cubic SrZrO3 [Pm-3m] by WC => cell volume per atom 14.1 A^3/atom; vs observed: SrZrO3 (Pnma): volume = 13.79 Å³/atom (diffraction)